DFT results

At the MACE-MPA-0 (machine-learned potential) level, orthorhombic WMoGeSi3 in #38 (ε_[100] = +1%, uniaxial) shows a strain energy per atom of 2.124 meV/atom and a tension-positive uniaxial stress of 4.845 GPa.
According to DFT (PBEsol), tetragonal InGaSe2 in #123 has a heat of formation of -0.4 eV atom⁻¹.
According to DFT-LDA, a two-dimensional (2D) nanosheet of ZrPI (biaxial strain ε∥ = +3%) (remark: doubtful) has a conduction band minimum below the vacuum level of 4.9 eV.
According to PET-MAD-S 1.6+D3(BJ) (machine-learned potential), trigonal Ga4TeSe2S in #156 ((0001)-plane biaxial strain: -4.5%, cell clamped out of plane) (remark: without LO-TO splitting) has a highest Γ-point phonon frequency of 355 cm^-1.
According to r2SCAN meta-GGA, Ni8Ge3Si in Imm2 (at 12 GPa) has a N(E) within ~0.4 eV of EF of 0.481 states/eV per atom.
According to CHGNet 0.3.0 (machine-learned potential), tetragonal MoW2N3 in #139 (at 2 gigapascals) has a volume of 11 A^3/atom.
According to r2SCAN meta-GGA, a two-dimensional (2D) nanosheet of CdBr2 has a nearest-neighbor distance averaged over all atoms of 2.626 Å, a separation of the outermost nuclei along the surface normal of 3.242 Å, a lattice parameter a of 4.132 Å and a mean bond length between the Cd site and its 4 nearest neighbours of 2.626 Å.
At the r2SCAN meta-GGA level, Rb2TaNbO6 in Pmm2 (at 5 GPa) shows an electron band mass of 0.49 m0.
According to DFT (PBE), monoclinic WGeSi2O8 in #12 (ε_[010] = +0.5%, uniaxial) has a computed band gap of 0.0 eV.
At the DFT (PBE) level, monoclinic K3TaNb2O9 in #8 (+3% equibiaxial strain in (001)) (remark: doubtful) shows a harmonic average of the effective mass of holes over crystal directions of 1.638 m0.
According to r2SCAN meta-GGA, orthorhombic HfZrTi2O8 in #35 has a harmonic average of the effective mass of holes over crystal directions of 2.350 m0.
Measurements on SiO2 (P41212) find a shear modulus of 39.1 GPa (α-cristobalite, 298 K, isotropic average), a Young's modulus of 65.2 GPa (single crystal, Brillouin scattering), a C11 of 59.4 GPa (Brillouin scattering), a C12 of 3.8 GPa (single crystal, Brillouin scattering), a C13 of -4.4 GPa (single crystal, Brillouin scattering) and a C33 of 42.4 GPa (Brillouin scattering). According to r2SCAN meta-GGA, α-cristobalite SiO2 has a modulus of rigidity (Hill average) of 42.41 GPa, a Hill Young's modulus EH of 64.62 GPa, a C11 of 57.20 GPa, a C12 of 4.72 GPa, a C13 of -9.05 GPa and a C33 of 46.73 GPa.